Computed values

tetragonal LiIn4F5 (space group I4/m, no. 87) by PBEsol => θD from elastic constants 207.9 K
hexagonal Nb2MoAlC2 (space group P63mc, no. 186) by LDA => density of states within about 0.4 eV of the Fermi energy 0.392 states/eV per atom
MgZnS2 (space group I-42d), at 4 GPa by HSE06 => calculated VBM–CBM gap 4.20 eV
tetragonal RhSn2 (space group I4/mcm, no. 140), +2% biaxial strain in the (110) plane by r²SCAN => a 6.449 Å, length of lattice vector c 5.823 Å, ρ 9.339 g/cm^3, mean distance to the closest neighbouring atom 2.810 Å, minimum distance from Rh to its nearest neighbors 2.793 Å, longest Rh bond length in the first coordination shell 2.912 Å; vs experiment: unstrained RhSn2 (C16, I4/mcm): a = 6.41, c = 5.656 Å (phase stable above 500 C); unstrained RhSn2 (CoGe2 type): density 9.39 g/cm³ (low-temperature form)
LaRh2Li4 (space group I4/mmm) by HSE06 (remark: doubtful: the cell is unstable against strain in DFT) => stiffness matrix element C11 31.64 GPa, stiffness matrix element C12 92.73 GPa, stiffness matrix element C13 45.34 GPa, stiffness matrix element C33 116.3 GPa, stiffness matrix element C44 -17.63 GPa
Na2Li2HfO4 (space group C2/m) by LDA => CBM effective mass 0.56 m0
tetragonal NaMg2AlS4 (space group I-42m, no. 121) by vdW-DF3-opt2 (remark: without LO-TO splitting) => top zone-centre optical mode 433 1/cm
hexagonal CoPd5 (space group P-62m, no. 189) by PBEsol => polycrystalline shear wave velocity 2.267 km/s, θD from elastic constants 314.9 K
tetragonal Hf2AgCu (space group P4/mmm, no. 123) by PET-OMAD-S (machine-learned potential) => Hill-averaged shear modulus GH 30.03 GPa, VRH-averaged elastic modulus E 83.01 GPa, stiffness matrix element C11 128.6 GPa, stiffness matrix element C12 102.5 GPa, stiffness matrix element C13 115.2 GPa, stiffness matrix element C33 152.0 GPa
tetragonal ordered CuIn0.5Ga0.5S2 (space group I-4, no. 82), +0.75% uniaxial strain along [110] by PET-OMAD-S (machine-learned potential) => strain energy 0.245 meV per atom, uniaxial stress (tension positive) 0.553 GPa
HfTiSn (space group I4mm) by r²SCAN => (ρλ)_ab 37.67 10⁻¹⁶ Ω m², c-axis resistivity–mean free path product 16.73 10⁻¹⁶ Ω m²
triclinic Mg3CdZn2Se6 (space group P1, no. 1) by PBEsol => average high-frequency dielectric constant 5.946, long-wavelength index of refraction (isotropic average) 2.438
tetragonal Sr3Sc2O6 (space group I4/mmm, no. 139) by PBEsol => static dielectric constant κ 30.2
trigonal YAlAs2 (space group P3m1, no. 156) by r²SCAN => formation energy -0.82 eV/atom
In4Ga3P3As4 (space group R3m), +3% uniaxial strain along [0001], other dimensions held by r²SCAN (remark: doubtful: the gap is so narrow that the bands may be crossed or inverted) => calculated minimum direct band gap 0.093 eV
orthorhombic BaPt2P4 (space group Immm, no. 71) by PET-OMat-S (machine-learned potential) => softest optical mode frequency at q = 0 (negative if unstable) 63.61 1/cm
InB2N2P (space group I-4m2) by vdW-DF2 => harmonic mean of the directional hole effective masses 0.272 m0
tetragonal NbSiAs (space group P4/nmm, no. 129), on the lattice of NbSiSb by HSE06 => softest optical mode frequency at q = 0 (negative if unstable) 87.68 1/cm
Ag3SbTe4 (space group I-42m) by HSE06 => cell volume per atom 33.5 Å³ per atom
monoclinic SrV2O6 (space group C2/m, no. 12) by PBEsol => cell volume per atom 16.3 Å³ per atom; vs experiment: SrV2O6 (Pnma): volume 12.49 Å³/atom (diffraction)
hexagonal Sc3O (space group P6322, no. 182) by r²SCAN+rVV10 => cell volume per atom 17.7 Å³ per atom
rhombohedral K2ScTlI6 (space group R3, no. 146) by PBEsol => static dielectric constant κ 10.3
rhombohedral Sn3Si4C3 (space group R3m, no. 160), +1% biaxial strain in the (0001) plane by r²SCAN (remark: doubtful: the k-mesh, or the interpolation on it, may be too coarse; without LO-TO splitting) => top zone-centre optical mode 818 1/cm
orthorhombic Al3NPAs (space group Imm2, no. 44), -1% biaxial strain in the (001) plane by HSE06 => calculated VBM–CBM gap 1.02 eV